Simulation summary

ZrNi2Zn3 (Imm2), spin-orbit: if heavy
functional: r2SCAN
phonon-limited resistivity at 300 K along the most conductive direction (r2SCAN, with any spin-orbit correction): 28.70 μΩ-cm
r2SCAN electrical resistivity anisotropy ratio (max/min, including any SOC correction): 1.19
phonon-limited resistivity at 77 K from the Ziman formula (r2SCAN, including any spin-orbit correction): 5.38 μΩ-cm
phonon-limited (1/ρ)(dρ/dT) at T = 300 K: 0.357 % per K
electron Drude lifetime τD at T = 300 K from r2SCAN, with spin–orbit correction if any: 25.9 fs
unscreened free-carrier plasma energy (r2SCAN meta-GGA, any SOC correction included): 2.44 eV

Zr2MnFe3 (R-3m)
functional: r2SCAN
largest atom-resolved magnetic moment: 2.88 μ_B
saturation magnetisation μ_0M_s: 0.91 T
modulus of the electron spin polarization P(EF): 14 %
energetic preference for ferromagnetism over the lowest-lying alternative ordering: 88 meV per magnetic atom

AlMnTh (Imma, No. 74)
functional: r2SCAN
largest atom-resolved magnetic moment: 3.75 μ_B
saturation magnetisation μ_0M_s: 0.00 T
modulus of the electron spin polarization P(EF): 0.00 %
energetic preference for ferromagnetism over the lowest-lying alternative ordering: -72 meV per magnetic atom

AlBa3SbO7 (I4mm, No. 107)
functional: HSE06 with spin-orbit coupling
HSE06 spin-splitting energy ΔE at the CBM: 0.000 meV
HSE06+SOC band gap: 2.98 eV
HSE06 spin splitting at the valence band maximum: 0.000 meV
Rashba parameter at the valence band maximum (HSE06): 0.00 eV Å
HSE06 Rashba coefficient αR at the CBM: 0.0377 eV Å
offset of the smallest direct gap above the band gap from the HSE06 hybrid functional with spin-orbit interaction: 0.37 eV

(113)-oriented Ga2Co3Mn3 surface (P-4m2, No. 115)
functional: r2SCAN
surface formation energy: 2.07 J/m2

Ti3MnCo4 (Im-3m)
functional: r2SCAN
E_f: -0.38 eV/atom

KVHP2O8 (Pc, No. 7)
functional: HSE06
Heyd–Scuseria–Ernzerhof (HSE06) energy gap Eg: 2.98 eV

VZrAs (I4/mmm, No. 139)
functional: r2SCAN
E_f: -0.98 eV/atom

chalcopyrite silver aluminum diselenide (I-42d, No. 122), temperature: 300
functional: Boltzmann equation in the hybrid HSE06
average lattice thermal conductivity at 300 K from the Boltzmann transport equation (HSE06): 1.14 W/mK
HSE06-BTE phonon thermal conductivity at 300 K, minimised over all directions: 1.02 W/mK
lattice thermal conductivity anisotropy ratio κ_max/κ_min at 300 K (BTE, HSE06): 1.17
mean relative phonon linewidth at 300 K (BTE, HSE06): 3.94 %
coherence (tunnelling) conductivity normalised to total κL at 300 K (HSE06 + BTE): 10.30 %

SnLa2O2 (I4/mmm, No. 139)
functional: r²SCAN+rVV10
bulk elastic modulus: 59 GPa

SmZnPO (R-3m)
functional: HSE06
remark: 4f levels left out
calculated Eg^dir: 2.16 eV
calculated band gap including spin-orbit coupling: 1.99 eV

cubic BaFeO3 (Pm-3m), wavelength: 633, thickness: 10
functional: r²SCAN+U, for the best-conducting or the mean polarisation
remark: above a zero of ε1 at 1.23 eV that is too damped to count
lowest plasmon resonance energy (max-conductivity or avg. polarization): 3.89 eV

PdSrTeO6 (P312, No. 149)
functional: r2SCAN
E_f: -1.52 eV/atom

FeMoTa4 (P-3m1, No. 164)
functional: r2SCAN
width of the photon-energy range with indefinite permittivity: 0.00 eV
C*ab: 5
lightness L*: 83
a* (CIE 1976 L*a*b*): 0.00
CIELAB b*: 5
minimum plasma energy over polarizations: 3.40 eV

α-cadmium diphosphide
functional: HSE06
calculated energy band gap: 2.11 eV
expt.: CdP2 (P43212): band gap 2.06 eV (single crystal, 300 K)

YPt2B2C (I4/mmm), (110) surface
functional: r2SCAN
surface formation energy: 1.56 J/m2

Fe17Mn12 (I-43m, No. 217)
functional: r2SCAN
volume: 12.4 A^3/atom

LiNbO3-type zinc metatitanate (R3c, No. 161)
functional: Boltzmann equation in r²SCAN
fractional contribution of intermode tunnelling to κph at T = 300 K from the phonon Boltzmann equation in r2SCAN: 11.00 %
ratio of maximum to minimum directional lattice thermal conductivity at 300 K from the Boltzmann transport equation with the r2SCAN functional: 1.10
lattice thermal conductivity along the least conductive direction at 300 K (BTE, r2SCAN): 5.14 W/mK
mean phonon Γ/ω at 300 K (r2SCAN BTE): 3.40 %
average κL (r2SCAN, 300 K): 5.32 W/mK

Ga3AgAs2Se2 (P-4m2, No. 115)
functional: strained cells' levels (r²SCAN, without spin-orbit coupling)
deformation potential constant E1 for electrons: 6.5 eV

Al2SiTe (I-42d, No. 122)
functional: HSEsol
calculated energy band gap: 1.48 eV

Ga2CoLa5 (Pbam, No. 55)
functional: r²SCAN with the coupling to phonons
r2SCAN Sommerfeld coefficient: 29.92 mJ/(mol K²)

TiCa6O8 (Fm-3m, No. 225), temperature: 300, mass of: Ti, mass: 178.5
functional: Boltzmann equation in the hybrid HSE06, with Ti's mass set to 178.5
relative coherence contribution to the lattice thermal conductivity at 300 K (BTE, HSE06, mass of one element modified): 7.30 %
HSE06-BTE ratio of four-phonon to total scattering for heat-conducting modes at T = 300 K, with the mass of one atomic species altered: 5.1 %
phonon mean free path at 50% cumulative lattice thermal conductivity at 300 K (BTE, HSE06, one element's mass changed): 47.9 nm
κL along a at 300 K (HSE06 BTE, one element's mass changed): 6.12 W/mK
lattice thermal conductivity along the b axis at 300 K from the Boltzmann transport equation in HSE06 with the atomic mass of one element changed: 6.12 W/mK
c-axis lattice thermal conductivity κl at T = 300 K from Boltzmann transport with the HSE06 hybrid functional and a modified mass for one element: 6.12 W/mK

GaHf3C2 (P63/mmc, No. 194)
functional: r2SCAN
volume: 15.0 A^3/atom

Sr3Cu2O5 (Immm)
functional: Boltzmann equation in r²SCAN+U
remark: without scattering by spins
κ_lat anisotropy ratio (max/min) at 300 K from BTE calculations using r2SCAN with a Hubbard U correction: 1.51
κ_lat along the lowest-conductivity axis (T = 300 K, BTE, r²SCAN+U): 6.19 W/mK
average κ_lat (r2SCAN+U, 300 K): 7.40 W/mK

Ti2CN (R-3m)
functional: r2SCAN
r2SCAN pairing gap variation over the Fermi surface, with spin-orbit correction if any: 56 %
intrinsic London penetration depth from r²SCAN, with any correction for spin-orbit coupling: 38 nm
ξ_clean (r²SCAN, incl. spin-orbit coupling correction, if any): 320 nm
electron–phonon coupling constant times mean square phonon energy (r2SCAN, including any spin–orbit correction): 1208 meV²
ω_log (r2SCAN, with any SOC correction): 42.9 meV
pair-breaking current density in the absence of defects: 22.2 MA/cm²

hexagonal tungsten silicide (P6222, No. 180)
functional: Boltzmann equation in r²SCAN
fractional contribution of intermode tunnelling to κph at T = 300 K from the phonon Boltzmann equation in r2SCAN: 1.54 %
ratio of maximum to minimum directional lattice thermal conductivity at 300 K from the Boltzmann transport equation with the r2SCAN functional: 1.42
lattice thermal conductivity along the least conductive direction at 300 K (BTE, r2SCAN): 12.61 W/mK
mean phonon Γ/ω at 300 K (r2SCAN BTE): 0.72 %
κl,avg (300 K, phonon BTE, r2SCAN): 14.37 W/mK
average lattice thermal conductivity at 300 K for a grain size of 20 nm (r2SCAN): 4.56 W/mK
expt.: WSi2 (tetragonal, I4/mmm): thermal conductivity 0.48 W/(cm K)

M-type lutetium orthotantalate
functional: r2SCAN
κph,a (300 K, r2SCAN BTE): 6.77 W/mK
BTE-calculated b-direction phonon thermal conductivity κph at 300 K in r2SCAN: 4.25 W/mK
κL along c at 300 K (r2SCAN-BTE): 6.58 W/mK
phonon mean free path at which the normalized cumulative κL reaches 0.5 (BTE with r2SCAN, T = 300 K): 21.9 nm
mean κ_lat at 300 K with no phonon–isotope scattering (r2SCAN phonon BTE): 5.76 W/mK
4-phonon to total scattering rate ratio for heat-carrying modes (phonon BTE, r2SCAN, 300 K): 5.0 %

TlPt2Sb3 (Pm, No. 6)
functional: r2SCAN
calculated energy band gap: 0.00 eV

GeSi7 (P-43m, No. 215)
functional: r2SCAN
κph,a (300 K, r2SCAN BTE): 68.61 W/mK
BTE-calculated b-direction phonon thermal conductivity κph at 300 K in r2SCAN: 68.61 W/mK
κL along c at 300 K (r2SCAN-BTE): 68.61 W/mK
phonon mean free path at which the normalized cumulative κL reaches 0.5 (BTE with r2SCAN, T = 300 K): 334.4 nm
mean κ_lat at 300 K with no phonon–isotope scattering (r2SCAN phonon BTE): 76.44 W/mK
Γ_4ph/Γ_total of heat-carrying phonons (r2SCAN, 300 K): 5.12 %

Y8As4S3 (C2/m)
functional: r2SCAN
resistivity ρ at 300 K: 47.1 μΩ-cm

Cu3Nb2O8 (P-1)
functional: time-dependent r²SCAN
position of the main maximum of −Im(1/ε) in TD-DFT: 23.2 eV

HfZr2C3 (P-3m1)
functional: r2SCAN
volume: 12.9 A^3/atom